Computed values

Within r²SCAN+SOC, the neutral B_i defect in tetragonal Pd2Au in I4/mmm (27 atoms/cell) is found to have a density of states N(E) averaged over approximately EF ± 0.4 eV of 0.878 states/eV per atom.
Within DFT (PBEsol), the Mg_Al defect in rhombohedral Ti5Al2C3 in R-3m (sublattice concentration 1/8) is found to have a density of states N(E) averaged over approximately EF ± 0.4 eV of 0.397 states/eV per atom.
Within vdW-DF-cx, Ag substituting for Au (5-fold site) in Ba2Au3CuAs4 in C222 (1 in 9) (remark: doubtful: it includes the strain energy of another functional's geometry) is found to have a substitution energy E_sub of 0.23 eV.
Within r²SCAN+D4, a sheet of CdBr2 in P63mc (1 layer) is found to have an electron band mass of 0.38 m_e.
The Rh_Nb defect (12-fold site) in tetragonal Nb5Te4 in I4/m (sublattice concentration 1/15) was studied in hybrid DFT (HSE06) (remark: doubtful: the cells may differ in a second way, such as a distortion that only some of them made, so their differences needn't come from the stated change), where its density of states N(E) averaged over approximately EF ± 0.4 eV equals 0.227 states/eV per atom.
orthorhombic Nb3CN2 in Cmc21 was studied in optB88-vdW, where its density of states N(E) averaged over approximately EF ± 0.4 eV equals 0.350 states/eV per atom.
Within WC, a slab model of the (100) surface of Ba2In3Bi2 (film thickness ~12 Å, plane indexed on the ordered lattice) is found to have a computed electronic band gap of 0.00 eV.
Lu substituting for Y (site 2 of 2) in Y3Sc2Al2N7 in R-3m (1 in 9) was studied in DFT (r2SCAN), where its unit-cell edge length a equals 3.227 Å, its mean dopant-site bond length (CN = 6) equals 2.327 Å and its lattice volume change on a per-atom basis equals -0.540 %.
Within DFT (r2SCAN), tetragonal RbCuC2 in P42/mmc is found to have a unit-cell edge length a of 4.893 Å and a lattice constant c of 8.331 Å. Experiment gives RbCuC2 (P42/mmc) a = 4.918 Å (X-ray powder diffraction).
Within HISS, orthorhombic HfCoSi3(100) surface in Cmmm (thickness t = 7.6 Å) is found to have a density of states N(E) averaged over approximately EF ± 0.2 eV of 0.398 states/eV per atom.
Ag substituting for In (site 1 of 2) in CrAu12In3 in P4/mmm (1 in 6) was studied in SOGGA, where its density of states N(E) averaged over approximately EF ± 0.4 eV equals 0.372 states/eV per atom, its spin polarization near the Fermi level equals 2.33 %, its cell spin magnetic moment equals 8.562 μB and its highest spin magnetic moment among all atomic sites equals 3.645 μB.
hexagonal W2Fe3P in P63/mmc was studied in SevenNet-0 (machine-learned potential), where its heat of formation equals -0.33 eV per atom.